compound; space group; observed; theory; average volume per atom [Å^3/atom]
Ba4AgP; P2/m; -; DFT (LDA); 43
orthorhombic Nb2MoSiGe; Pmc2_1, #26; -; PET-OMat-S (machine-learned potential); 16
tetragonal CrIr; P4/mmm, #123; -; SevenNet-0 (machine-learned potential); 13
monoclinic GaI2; C2, #5; GaI2 (R3c): volume 39.97 Å³/atom (diffraction); DFT-r2SCAN; 43
monoclinic ordered MgTe0.75S0.25; Cm, #8; -; PET-OMAD-S (machine-learned potential); 30
L12 AuCu3; Pm-3m, #221; volume 13.08 Å³/atom (diffraction); DFT-HSE06; 13
tetragonal ThNCl; P4/nmm, #129; -; optPBE-vdW; 20
orthorhombic BaPd2Al; Pmmn, #59; -; DFT-PBEsol; 23
orthorhombic CrIr5; Amm2, #38; -; MACE-MPA-0 (machine-learned potential); 14
monoclinic Ir16NiPt; C2/m, #12; -; DFT-PBEsol; 14
monoclinic ordered SnS1.6Se0.4; C2/m, #12; -; PET-MAD-S 1.6+D3(BJ) (machine-learned potential); 24
scheelite-type YAsO4; I41/a; YAsO4 (I41/amd): volume 12.40 Å³/atom (diffraction); r2SCANh; 12
SnMoSe4; Cm; -; rVV10; 24
MgNiO3; R-3; -; DFT-r2SCAN; 9
trigonal Sr2NiF6; P-3m1, #164; -; DFT-PBEsol; 12
Ti6Co5Cu; Immm; -; EAM (force field); 14
monoclinic Ag3AuSn2Ti2Te8; C2, #5; -; PET-MAD-S 1.6 (machine-learned potential); 33
tetragonal ZrNiGe; P4/nmm, #129; -; DFT-r2SCAN; 16
rhombohedral Ti6Zn7; R-3m, #166; -; DFT-PBEsol; 15
tetragonal Mg2ZrSc5Ru4; I4/mmm, #139; -; PET-MAD-S 1.6 (machine-learned potential); 19
TiW; Cmme; -; PET-OMat-S (machine-learned potential); 17
Ti2TaNi2Al5; P4/mbm; -; DFT-r2SCAN; 15
monoclinic ordered Zn0.2Cd0.4Hg0.4Se0.4Te0.6; Cm, #8; -; DFT-PBEsol; 31
tetragonal Fe4Pt4Ni; I4/mmm, #139; -; PET-OMat-S (machine-learned potential); 14